DFT results

Task: estimate the r2SCAN meta-GGA result for Eu2H2S (P-3m1).
Answer: V/N 19 Å^3/atom

Q: What does r²SCAN+rVV10 give for CsLiCl2 (P4/nmm)?
A: The V/N is 28 Å^3/atom.

Task: estimate the r²SCAN+rVV10 result for CrOCl (Pmmn, orthorhombic).
Answer: V/N 16 Å^3/atom

Task: estimate the r²SCAN+rVV10 result for MoCa6H12 (R-3, rhombohedral).
Answer: V/N 13 Å^3/atom

Q: What does r2SCAN meta-GGA give for RuAcSb2 (P4/nmm, tetragonal)?
A: The V/N is 27 Å^3/atom.

Task: estimate the r2SCAN meta-GGA result for orthorhombic HfSrO3 (Pnma, orthorhombic).
Answer: V/N 14 Å^3/atom

Task: estimate the r2SCAN meta-GGA result for NdNiC2 (Amm2).
Answer: V/N 13 Å^3/atom

Task: estimate the r2SCAN meta-GGA result for WBe4O7 (F-43m, cubic).
Answer: V/N 9 Å^3/atom

In experiments on SnF4 (I4/mmm), the volume is 13.01 Å³/atom (diffraction).
Q: What does r²SCAN+rVV10 give for SnF4 (Fdd2, orthorhombic)?
A: The V/N is 13 Å^3/atom.

Task: estimate the r2SCAN meta-GGA result for SnIn3Pd2 (P-4m2, tetragonal).
Answer: V/N 22 Å^3/atom

Task: estimate the r2SCAN meta-GGA result for BaLaAl4 (P-3m1).
Answer: V/N 24 Å^3/atom

Task: estimate the r²SCAN+rVV10 result for ordered ZnTe0.2Se0.8 (I-4m2, tetragonal).
Answer: V/N 24 Å^3/atom

Task: estimate the DFT (PBE) result for Al2Ir3La (P6/mmm, hexagonal).
Answer: V/N 18 Å^3/atom

Q: What does r2SCAN meta-GGA give for BaMgPd (P4/nmm)?
A: The V/N is 29 Å^3/atom.

Task: estimate the r²SCAN+rVV10 result for NiZnSb2F16 (P-1, triclinic).
Answer: V/N 13 Å^3/atom

Q: What does r²SCAN+rVV10 give for BaP (Fm-3m, cubic)?
A: The V/N is 35 Å^3/atom.

Task: estimate the r2SCAN meta-GGA result for coesite-type PON.
Answer: V/N 10 Å^3/atom

Task: estimate the HSE06+D3 result for TlAlSe2 (I4/mcm).
Answer: V/N 25 Å^3/atom

Task: estimate the r2SCAN meta-GGA result for Ga3Mg2Li3O8 (R-3m, rhombohedral).
Answer: V/N 9 Å^3/atom

Task: estimate the r²SCAN+rVV10 result for AuYTe2 (C2/m, monoclinic).
Answer: V/N 33 Å^3/atom

Task: estimate the r2SCAN meta-GGA result for PtSiS (P213, cubic).
Answer: V/N 16 Å^3/atom

Task: estimate the r2SCAN meta-GGA result for Sn3CuOs2Nb3 (Imm2, orthorhombic).
Answer: V/N 20 Å^3/atom

As measured, CrO3 (Ama2) has a volume of 14.71 Å³/atom (diffraction).
Task: estimate the r2SCAN meta-GGA result for CrO3 (Ama2, orthorhombic).
Answer: V/N 15 Å^3/atom

When Ag2SrSi2 (I4/mmm) is measured, the volume is 20.11 Å³/atom (diffraction).
Task: estimate the DFT (PBE) result for Ag2SrSi2 (I4/mmm, tetragonal).
Answer: V/N 21 Å^3/atom

Q: What does r²SCAN+rVV10 give for Ca2AgKCl6 (Pmc21, orthorhombic)?
A: The V/N is 26 Å^3/atom.

Q: What does r2SCAN meta-GGA give for PaCu4Al8 (I4/mmm)?
A: The V/N is 15 Å^3/atom.

Q: What does r²SCAN+rVV10 give for PaC (P63/mmc)?
A: The V/N is 19 Å^3/atom.

Q: What does r2SCAN meta-GGA give for Cd2Pt3Ge (R-3m, rhombohedral)?
A: The V/N is 17 Å^3/atom.

Task: estimate the r2SCAN meta-GGA result for ZnCuLaAs2 (P3m1, trigonal).
Answer: V/N 21 Å^3/atom

Task: estimate the r2SCAN meta-GGA result for RhLaGe (Pnma, orthorhombic).
Answer: V/N 22 Å^3/atom

Q: What does r²SCAN+rVV10 give for La2C2Cl (C2/c, monoclinic)?
A: The V/N is 21 Å^3/atom.

Q: What does r2SCAN meta-GGA give for CuNdOSe (P4/nmm, tetragonal)?
A: The V/N is 18 Å^3/atom.